Computed values

formula & space group & case & measured & method & remark & result \\
\hline
Ga$_{4}$BAs$_{5}$ & R3m, no. 160 & +0.5% [11$\bar{2}$0] uniaxial strain & - & r2SCAN & - & frequency of the lowest Γ-point optical mode (negative values denote imaginary frequencies) 48.93 cm^-1 \\
CdP2 & Pna21 & +2.4% biaxial strain in the (001) plane & unstrained CdP2 (P43212): highest zone-centre phonon = 465.7 cm⁻¹ (single crystal, infrared reflectance) & r2SCAN & without LO-TO splitting & highest optical phonon frequency at Γ 455 cm^-1 \\
Pd$_{6}$SnPb & Fm$\bar{3}$m, no. 225 & - & - & PBEsol & - & calculated density 12.45 g/cm3; mean nearest-neighbour distance 2.833 Å; lattice parameter a 8.013 Å; mean Pb–neighbor distance (12 nearest neighbors) 2.833 Å; mean Sn–neighbor distance (12 nearest neighbors) 2.833 Å \\
Al$_{3}$P$_{2}$As & Imm2, no. 44 & ε$_{biax}$ = +1% in the (100) plane & - & PBEsol & - & volume 21.5 A^3/atom \\
BaTiNiAs$_{2}$ & I$\bar{4}$m2, no. 119 & - & - & PBEsol & - & frequency of the lowest Γ-point optical mode (negative values denote imaginary frequencies) 82.69 cm^-1 \\
Ti5NbC2N4 & Amm2 & - & - & MACE-MPA-0 (machine-learned potential) & without LO-TO splitting & highest optical phonon frequency at Γ 669 cm^-1 \\
V6WPt & I4/mmm & - & - & MACE-MPA-0 (machine-learned potential) & - & volume 14.0 A^3/atom \\
TaAl$_{2}$W$_{6}$Ti$_{3}$ & Imm2, no. 44 & - & - & PBEsol & - & volume 15.7 A^3/atom \\
WAs$_{2}$ & P6$_{3}$/mmc, no. 194 & - & - & HSE06 & without LO-TO splitting & highest optical phonon frequency at Γ 355 cm^-1 \\
TaSi & Pnma, no. 62 & - & - & PET-OMAD-S (machine-learned potential) & - & E$_{form}$ -0.53 eV atom⁻¹ \\
B11 TiAu & P4/nmm & +1.6% uniaxial strain along [001] & - & HSE06 & - & calculated E$_{g}$ 0.00 eV \\
stannite CuMn$_{2}$InSe$_{4}$ & - & ε$_{biax}$ = -2.25% in the (001) plane & - & LDA & - & total magnetic moment per atom 0.00 μB per atom \\
GaAlNAs & Pmn2$_{1}$, no. 31 & - & - & HSE06 & - & N(E) within ~0.4 eV of E$_{F}$ 0.029 states/eV per atom \\
Ba2HfFeO6 & Fm-3m & - & - & BEEF-vdW & - & volume 13.7 A^3/atom \\
RbScSe2 & P-3m1 & - & - & HSE06 & - & calculated E$_{g}$ 2.42 eV \\
Rb$_{2}$GeSeTe & P2$_{1}$/m, no. 11 & lattice parameters set to K$_{2}$GeSeTe values & - & HSE06 & - & calculated lowest direct band-gap energy E$_{dir}$ 1.687 eV \\
Fe$_{3}$PdB$_{2}$ & Fmm2, no. 42 & - & - & r2SCAN & - & E$_{form}$ -0.11 eV atom⁻¹ \\
Zr$_{5}$VC$_{2}$N$_{4}$ & P$\bar{6}$m2, no. 187 & - & - & PET-OMAD-S (machine-learned potential) & - & E$_{form}$ -1.35 eV atom⁻¹ \\
Rb$_{2}$ZrF$_{6}$ & Fm$\bar{3}$m, no. 225 & - & - & r2SCAN & - & E$_{form}$ -3.64 eV atom⁻¹ \\
Cu2Sc2S3Te & C2 & - & - & HISS & - & harmonic mean of the directional hole effective masses 0.336 m_e \\
Y$_{2}$ZnGa & Amm2, no. 38 & - & - & vdW-DF-cx & - & N(E) within ~0.2 eV of E$_{F}$ 1.052 states/eV per atom; mean Fermi velocity ⟨v$_{F}$⟩ 2.560 10⁵ m/s \\
Zr$_{3}$NbTi$_{4}$Ge$_{4}$ & Amm2, no. 38 & - & - & PBEsol & - & bulk modulus B$_{0}$ 144 GPa \\
PtSb$_{2}$ & Pnnm, no. 58 & - & PtSb2 (Pa-3): volume = 22.28 Å³/atom (diffraction) & SCAN+rVV10 & - & volume 23.1 A^3/atom \\
Nb$_{4}$B$_{2}$SnTe & P$\bar{6}$m2, no. 187 & +1.2% [11$\bar{2}$0] uniaxial strain & - & r2SCAN+SOC & - & N(E) within ~0.2 eV of E$_{F}$ 0.377 states/eV per atom; strain energy per atom 1.368 meV atom⁻¹; applied uniaxial stress (σ > 0 for tension) 2.192 GPa \\
CaCdC$_{2}$N$_{4}$ & R$\bar{3}$m, no. 166 & 1/1 superlattice & - & LAK & - & harmonic mean of the directional hole effective masses 0.925 m_e \\
hexagonal perovskite Ba$_{5}$Ta$_{4}$O$_{15}$ & - & - & band gap = 3.98 eV (powder, UV-vis diffuse reflectance) & LDA & - & calculated E$_{g}$ 3.04 eV \\
CdHg$_{4}$Se$_{2}$Te$_{3}$ & R3m, no. 160 & - & - & PBEsol & - & volume 32.1 A^3/atom \\
NbNiGe & P$\bar{6}$2m, no. 189 & - & - & PBEsol & - & volume 14.0 A^3/atom \\
La$_{2}$TeSeH$_{2}$ & P$\bar{6}$m2, no. 187 & - & - & PBEsol & - & volume 20.5 A^3/atom \\
Au$_{4}$Cu & I4/mmm, no. 139 & - & - & PBEsol & - & frequency of the lowest Γ-point optical mode (negative values denote imaginary frequencies) 49.13 cm^-1 \\
TaW$_{3}$Ru$_{2}$ & Cmmm, no. 65 & lattice parameters set to TaW$_{3}$Ag$_{2}$ values & - & MGGAC & - & calculated E$_{g}$ 0.00 eV \\
RhPt & Pm$\bar{3}$m, no. 221 & - & - & TPSS & - & N(E) within ~0.2 eV of E$_{F}$ 1.571 states/eV per atom; mean Fermi velocity ⟨v$_{F}$⟩ 3.489 10⁵ m/s \\